DFT results

- trigonal Al5Ga5C6N2 (space group P3m1, no. 156): PET-OMat-S (machine-learned potential) bulk modulus B 145 GPa
- monoclinic Ni4GeSi3 (space group P2_1, no. 4): MACE-MPA-0 (machine-learned potential) bulk modulus B 157 GPa
- cubic OsMoTa2 (space group Fm-3m, no. 225): PET-OMat-S (machine-learned potential) bulk modulus B 257 GPa
- orthorhombic GaYSc2N4 (space group Pmmm, no. 47): PBEsol bulk modulus B 198 GPa
- hexagonal ZrMoN2 (space group P6_3/mmc, no. 194): MACE-MPA-0 (machine-learned potential) bulk modulus B 330 GPa
- Sc2LuAlO6 (space group P-6m2): PBEsol bulk modulus B 175 GPa
- tetragonal Ru3NbTi2 (space group P4/mmm, no. 123): PET-OMAD-S (machine-learned potential) bulk modulus B 217 GPa
- trigonal Ta6CN2 (space group P-31m, no. 162), ordered P-31m structure with 33% unlike-atom pairs: PET-OMat-S (machine-learned potential) bulk modulus B 279 GPa
- B2 nickel monoaluminide (space group Pm-3m, no. 221): PBE bulk modulus B 161 GPa; vs experiment: bulk modulus 158 GPa
- cubic PbLa3C (space group Pm-3m, no. 221): PBEsol bulk modulus B 65 GPa
- L10 FePt (space group P4/mmm): MACE-MPA-0 (machine-learned potential) bulk modulus B 208 GPa; vs experiment: FePt (L1_0 tetragonal, P4/mmm): bulk modulus 231 GPa (300 K, high-pressure synchrotron powder XRD)
- hexagonal cadmium sulfide: optB88-vdW bulk modulus B 58 GPa; vs experiment: bulk modulus 59 GPa (hexagonal, 293 K, polycrystal average from single-crystal data)
- Ni3Pd (space group P63/mmc): MEAM (force field) bulk modulus B 187 GPa
- tetragonal NaAs (space group P4/mmm, no. 123): PBEsol bulk modulus B 46 GPa
- tetragonal NbTaNa2O6 (space group P4/mmm, no. 123): MACE-MPA-0+D3(BJ) (machine-learned potential) bulk modulus B 188 GPa
- Mg3ZnSe4 (space group Cm): SevenNet-l3i5 (machine-learned potential) bulk modulus B 47 GPa
- tetragonal SrBaGe2O6 (space group P4/mmm, no. 123): PBE bulk modulus B 147 GPa
- Zr5CN4 (space group C2/m): MACE-MPA-0 (machine-learned potential) bulk modulus B 249 GPa
- 6H-zinc sulfide, P63mc (form 2) before relaxation: Stillinger-Weber (force field) bulk modulus B 80 GPa; vs experiment: ZnS (sphalerite, F-43m): bulk modulus 76.5 GPa
- gallium arsenide (GaAs): r2SCAN bulk modulus B 72 GPa; vs experiment: bulk modulus 74.66 GPa (298 K, isothermal)
- cubic Cu3Pt (space group Pm-3m, no. 221), using the PtNi3 cell parameters: PBE bulk modulus B 227 GPa
- VN (space group P63mc): r2SCAN bulk modulus B 246 GPa; vs experiment: VN (Fm-3m): bulk modulus 268 GPa (single crystal, film, Voigt-Reuss-Hill average of measured single-crystal elastic constants)
- tetragonal Sc2PN (space group P4/mmm, no. 123): PBE bulk modulus B 124 GPa
- tetragonal AlSc2Y2N5 (space group I4/mmm, no. 139): PET-OMAD-S (machine-learned potential) bulk modulus B 177 GPa
- orthorhombic Sn3In3Lu2 (space group Pmm2, no. 25): PET-OMAD-S (machine-learned potential) bulk modulus B 62 GPa
- rhombohedral GaNaSTe (space group R3m, no. 160): PET-MAD-S 1.6+D3(BJ) (machine-learned potential) bulk modulus B 29 GPa
- tetragonal niobium phosphide (NbP) (space group I4_1md, no. 109): PET-MAD-S 1.6 (machine-learned potential) bulk modulus B 169 GPa; vs experiment: bulk modulus 207 GPa (synchrotron XRD in a diamond anvil cell)
- cubic Ga4ZnCdO8 (space group F-43m, no. 216): PBEsol bulk modulus B 178 GPa
- rock-salt mercury telluride (space group Fm-3m, no. 225), starting from the P3121 structure: PBEsol (remark: doubtful: the cell's symmetry or starting geometry may have kept it from a lower structure) bulk modulus B 60 GPa; vs experiment: HgTe (zincblende, F-43m): bulk modulus 43 GPa
- hexagonal In3Mn6LiSb3 (space group P-6m2, no. 187): SevenNet-0 (machine-learned potential) bulk modulus B 64 GPa
- graphite (carbon) (space group P6_3/mmc, no. 194): optB88-vdW bulk modulus B 166 GPa; vs experiment: bulk modulus 34.8 GPa (graphite)
- face-centered cubic actinium: r2SCAN bulk modulus B 22 GPa